Calculated properties

monoclinic yttrium hafnium nitride (Y$_5$HfN$_6$) (space group C2/m, No. 12) by DFT-r2SCAN => shear modulus 140 GPa, Young's modulus 335 GPa
cubic lithium palladium beryllium silicide (Li$_3$Pd$_4$Be$_{16}$Si) (space group P$\bar{4}$3m, No. 215) by DFT-r2SCAN => shear modulus 116 GPa, Young's modulus 269 GPa
rhombohedral Hf$_2$CN (space group R$\bar{3}$m, No. 166) by DFT-r2SCAN => shear modulus 199 GPa, Young's modulus 477 GPa
orthorhombic lithium manganese fluoride (LiMnF$_3$) (space group Pnma, No. 62) by r2SCAN+U => shear modulus 36 GPa, Young's modulus 92 GPa
cubic barium lanthanum titanium oxide (Ba$_3$LaTi$_4$O$_{12}$) (space group Im$\bar{3}$m, No. 229) by r2SCAN+U => shear modulus 108 GPa, Young's modulus 271 GPa
tetragonal zinc germanium arsenide (space group P$\bar{4}$2c, No. 112) by r2SCAN+rVV10 => shear modulus 44 GPa, Young's modulus 109 GPa
Hf5Al3N (space group P63/mcm) by DFT-r2SCAN => shear modulus 91 GPa, Young's modulus 224 GPa
Sc2TeS (space group P63/mmc) by DFT-r2SCAN => shear modulus 51 GPa, Young's modulus 128 GPa
Zn2NF (space group Pna21) by DFT-r2SCAN => shear modulus 18 GPa, Young's modulus 47 GPa
cubic magnesium beryllium oxide (MgBe$_3$O$_4$) (space group P$\bar{4}$3m, No. 215) by DFT-r2SCAN => shear modulus 103 GPa, Young's modulus 262 GPa
tetragonal zinc beryllium telluride (ZnBe$_4$Te$_5$) (space group I$\bar{4}$, No. 82) by DFT-r2SCAN => shear modulus 38 GPa, Young's modulus 94 GPa
rhombohedral thulium copper zinc sulfide (TmCuZnS$_3$) (space group R3m, No. 160) by r2SCAN+rVV10 => shear modulus 38 GPa, Young's modulus 99 GPa
tetragonal iridium aluminum germanide (Ir$_3$AlGe$_3$) (space group P4$_1$2$_1$2, No. 92) by DFT-r2SCAN => shear modulus 87 GPa, Young's modulus 224 GPa
BaSb2O6 (space group P-31m) by DFT-r2SCAN => shear modulus 44 GPa, Young's modulus 114 GPa
orthorhombic mercury zinc telluride (HgZnTe$_2$) (space group Ibam, No. 72) by r2SCAN+rVV10 => shear modulus 15 GPa, Young's modulus 37 GPa
orthorhombic tantalum molybdenum oxide (TaMoO$_4$) (space group Cmmm, No. 65) by r2SCAN+U => shear modulus 87 GPa, Young's modulus 231 GPa
hexagonal technetium osmium carbide (Tc$_2$OsC) (space group P$\bar{6}$m2, No. 187) by DFT-PBEsol => shear modulus 241 GPa, Young's modulus 599 GPa
rhombohedral barium hexafluorohafnate (space group R$\bar{3}$, No. 148) by DFT-r2SCAN => shear modulus 26 GPa, Young's modulus 64 GPa
orthorhombic tantalum bismuth hydride (Ta$_3$Bi$_{13}$H$_4$) (space group Pmma, No. 51) by DFT-r2SCAN => shear modulus 12 GPa, Young's modulus 33 GPa
tetragonal LiAgCdSnSe$_4$ (space group I$\bar{4}$, No. 82) by DFT-r2SCAN => shear modulus 14 GPa, Young's modulus 37 GPa
corundum-type lutetium sulfide by DFT-r2SCAN => shear modulus 35 GPa, Young's modulus 91 GPa
cubic carbon (space group Fd$\bar{3}$m, No. 227) by r2SCAN+rVV10 => shear modulus 550 GPa, Young's modulus 1175 GPa [experimental value: shear modulus = 535 GPa (diamond, isotropic average), Young's modulus = 1000 GPa (diamond, type IIa)]
tetragonal palladium gold antimonide (Pd$_5$Au$_6$Sb) (space group P4/mmm, No. 123) by DFT-r2SCAN => shear modulus 34 GPa, Young's modulus 96 GPa
rhombohedral ScSb(BO$_3$)$_2$ (space group R$\bar{3}$, No. 148) by DFT-r2SCAN => shear modulus 64 GPa, Young's modulus 169 GPa
rhombohedral silicon diiodide (space group R$\bar{3}$m, No. 166) by r2SCAN+D4 => shear modulus 9 GPa, Young's modulus 24 GPa
hexagonal intermetallic YGaAl (space group P6$_3$/mmc, No. 194) by DFT-r2SCAN => shear modulus 48 GPa, Young's modulus 118 GPa
tetragonal Ni$_4$Be$_2$GeSi (space group P4/mmm, No. 123) by DFT-r2SCAN => shear modulus 56 GPa, Young's modulus 155 GPa
tetragonal gallium germanide (GaGe$_2$) (space group I4$_1$/amd, No. 141) by DFT-r2SCAN => shear modulus 24 GPa, Young's modulus 63 GPa
orthorhombic intermetallic Yb$_2$Au$_3$Al$_5$ (space group Cmc2$_1$, No. 36) by DFT-r2SCAN => shear modulus 43 GPa, Young's modulus 112 GPa
cubic intermetallic NaLaSn (space group F$\bar{4}$3m, No. 216) by DFT-r2SCAN => shear modulus 16 GPa, Young's modulus 41 GPa
G-type neodymium disilicate (space group P2$_1$/c, No. 14) by DFT-r2SCAN => shear modulus 31 GPa, Young's modulus 85 GPa [experimental value: Nd2Si2O7 (type A, P41): Young's modulus = 153 GPa (ceramic, 300 K, nanoindentation)]
triclinic nickel copper phosphide (Ni$_3$Cu$_2$P$_8$) (space group P$\bar{1}$, No. 2) by DFT-r2SCAN => shear modulus 49 GPa, Young's modulus 124 GPa